## ZnNaSeH (R3̄m), +0.75% biaxial strain in the (11-20) plane
r2SCAN meta-GGA results
atomic volume: 18.5 A^3/atom

## T′-phase CuLa₂O₄, -0.75% biaxial strain in the (100) plane
HSE06 hybrid DFT results
atomic volume: 14.2 A^3/atom
measured: unstrained CuLa2O4 (Cmce): volume 13.63 Å³/atom (diffraction)

## Al₄AsSb₃ (Amm2)
PET-MAD-S 1.6 (machine-learned potential) results
atomic volume: 27.8 A^3/atom

## HfVTi2N4 (Pmm2)
r2SCAN meta-GGA results
atomic volume: 9.8 A^3/atom

## InCu₆Mg (P6̄m2)
r2SCAN meta-GGA results
atomic volume: 13.4 A^3/atom

## Co₅Ti (Cmmm)
r2SCAN meta-GGA results
remark: doubtful
atomic volume: 11.4 A^3/atom

## zinc-blende AlN, -2% uniaxial strain along [110]
r2SCAN meta-GGA results
atomic volume: 10.3 A^3/atom
measured: unstrained AlN (P63mc): volume 10.43 Å³/atom (diffraction)

## Ga₂Pd₂CaSr (P3̄m1)
HSE06 hybrid DFT results
atomic volume: 22.9 A^3/atom

## Al₂SrS₂Se₂ (Cccm)
HSE06 hybrid DFT results
atomic volume: 25.5 A^3/atom

## Zn₃BeSe₂Te₂ (Pmm2)
PET-MAD-S 1.6 (machine-learned potential) results
atomic volume: 24.1 A^3/atom

## tetragonal PbBaO₃, -2% biaxial strain in the (100) plane
r2SCAN+rVV10 results
atomic volume: 15.2 A^3/atom
measured: unstrained PbBaO3 (C2/m): volume 15.47 Å³/atom (diffraction)

## cubic antiperovskite SnCa₃O
MACE-MPA-0 (machine-learned potential) results
atomic volume: 23.1 A^3/atom
measured: volume 22.59 Å³/atom (diffraction)

## ZrBaP₂O₈ (P3̄m1)
HSE06 hybrid DFT results
atomic volume: 15.3 A^3/atom

## Bi₃RuCo₅Mn₃ (Imm2)
GGA-PBEsol results
atomic volume: 14.3 A^3/atom

## GaCuRhTi (F4̄3m), -2.4% biaxial strain in the (111) plane
GGA-PBEsol results
atomic volume: 13.3 A^3/atom

## ScNiGa (P63/mmc)
PET-OMat-S (machine-learned potential) results
atomic volume: 15.8 A^3/atom

## SnGe (P-6m2)
GFN1-xTB (tight binding) results
atomic volume: 28.3 A^3/atom

## Pb₆PtPdSr₂ (Amm2)
GGA-PBEsol results
atomic volume: 28.6 A^3/atom

## W₂CaBaO₈ (I4̄)
DFT-LDA results
atomic volume: 14.0 A^3/atom

## AgCsSe (P4/nmm)
SG4 results
atomic volume: 29.4 A^3/atom

## FeBa₂O₃ (Immm)
HISS results
remark: doubtful: it relaxed to a cell whose proportions differ from the given one's by over 8%
atomic volume: 17.4 A^3/atom

## Rb3BAs2 (C2/c), at 1.5 GPa
PET-MAD-S 1.6 (machine-learned potential) results
atomic volume: 32.3 A^3/atom
measured: Rb3BAs2 (C2/c) at ambient pressure: volume 34.62 Å³/atom (diffraction)

## Ti4WMo3C4 (R3m)
BEEF-vdW results
atomic volume: 12.7 A^3/atom

## CsCaCuSe2 (Cmme)
HSE06 hybrid DFT results
atomic volume: 34.6 A^3/atom